Crystal	Space group	System	Functional	Calculated energy band gap [eV]	experimental value
PtAuAl4	No. 123	-	hybrid DFT (HSE06)	0.0	-
Ag3PS4	No. 31	+0.5% biaxial strain in the (100) plane	hybrid DFT (HSE06)	2.3	unstrained Ag3PS4 (Pmn21): band gap 2.43 eV (powder, diffuse reflectance)